Simulation summary

| Crystal | Symmetry | Case | Method | Remark | Result | measured |
|---|---|---|---|---|---|---|
| (20$\bar{1}$) La$_{3}$RuGe$_{3}$ surface | C2/m, monoclinic | - | DFT-r2SCAN | on (20−1), C next to La, H to La and Ru | kinetic barrier to dissociation of surface-bound CH$_{4}$ with the r2SCAN meta-GGA 0.83 eV; dissociative adsorption barrier of gas-phase CH$_{4}$ (r2SCAN) 0.672 eV; r2SCAN energy of CH$_{4}$ fragments coadsorbed on neighboring sites -0.07 eV; E$_{TS}$(CH$_{4}$ dissociation, r²SCAN) 0.67 eV | - |
| Ti$_{4}$Cu$_{2}$In$_{5}$ | P2/m, monoclinic | - | DFT-r2SCAN | - | bulk modulus B 100 GPa | - |
| Ti5Si | R32 | - | DFT-r2SCAN | - | formation energy per atom -0.30 eV/atom | - |
| Y15RuAu16 | Fm-3m | - | DFT-r2SCAN | - | volume per atom 22.6 Å³/atom | - |
| Mg2MoO5 | C2/m | - | DFT-r2SCAN | - | magnetic moment 0.00 Bohr magnetons per atom | - |
| LaFeGe$_{3}$ | I4mm, tetragonal | - | DFT-r2SCAN | - | volume per atom 19.2 Å³/atom | volume = 19.01 Å³/atom (295 K, diffraction) |
| Hf$_{3}$Te$_{2}$ | P$\bar{3}$m1, trigonal | - | optB86b-vdW | - | volume per atom 25.1 Å³/atom | - |
| antimony tritelluride | C2/m, monoclinic | H$_{i}$ | the study of a defect (r2SCAN+rVV10, against HSE06's band edges) | - | formation energy of the defect with the Fermi level at mid-gap, under growth conditions that favour it 1.22 eV | - |
| ferroelectric lithium metatantalate | R3c, rhombohedral | - | DFT-r2SCAN | - | lowest elastic wave velocity along any direction 3.41 km s⁻¹ | - |
| YSc$_{2}$Rh | Pnma, orthorhombic | - | DFT-r2SCAN | - | formation energy per atom -0.53 eV/atom | - |
| (11$\bar{1}$) YTiNbO$_{6}$ surface | P2$_{1}$/c, monoclinic | - | DFT-r2SCAN | - | γ$_{surf}$ 1.26 J m⁻² | - |
| (110) rock-salt nickel monoxide surface | - | on: cation | r2SCAN+U | with the NH3 split | E$_{ads}$ (NH$_{3}$, metal/metalloid ion site) -2.30 eV | - |
| (100) V$_{6}$GaSn surface | Pm$\bar{3}$, cubic | - | DFT-r2SCAN | on the V2Sn side of (100), with the saddle 0.53 eV below the gas | dissociative adsorption barrier of gas-phase NH$_{3}$ (r2SCAN) 0.00 eV | - |
| Sc$_{3}$VO | P4/mmm, tetragonal | - | DFT-r2SCAN | - | formation energy per atom -1.22 eV/atom | - |
| (001) Gd$_{2}$Os surface | Pnma, orthorhombic | - | r2SCAN+rVV10 | - | electron work function 3.02 eV | - |
| NpPd8 | I4/mmm | - | DFT-r2SCAN | the magnetic order is undecided | magnetic moment 0.00 Bohr magnetons per atom | - |
| (103) ScSbTe$_{3}$ surface | Pnma, orthorhombic | - | r2SCAN+rVV10 | - | γ$_{surf}$ 0.29 J m⁻² | - |
| Re4As5S4 | F-43m | (100) surface | RPBE | - | adsorption energy of atomic nitrogen at the GGA-RPBE level 1.10 eV | - |
| ordered CdGe$_{0.5}$Si$_{0.5}$P$_{2}$ | I$\bar{4}$, tetragonal | - | DFT-r2SCAN | - | magnetic moment 0.00 Bohr magnetons per atom | - |
| Yb3PbO | Pm-3m | - | DFT-r2SCAN | - | formation energy per atom -1.71 eV/atom | - |
| B2 ScRu | Pm-3m | - | DFT-r2SCAN | - | elastic shear modulus 59 GPa; Young's modulus E 156 GPa | Young's modulus = 155 GPa (B2) |
| orthorhombic lutetium tungstate | - | - | DFT-r2SCAN | - | separation between the self-trapped electron level and the bottom of the conduction band 2.25 eV; stabilization energy due to electron self-trapping 0.81 eV | - |
| Co$_{13}$Ga$_{3}$ | Amm2, orthorhombic | Mg as a dilute alloying solute | DFT-r2SCAN | - | solution energy of Mg relative to its pure element 0.35 eV; Mg dissolution enthalpy under solute-saturated conditions 0.59 eV; misfit volume of Mg 2.4 Å^3 | - |
| LaScCu4 (10-12) surface | P6/mmm | - | r2SCAN+rVV10 | - | γ$_{surf}$ 1.39 J m⁻² | - |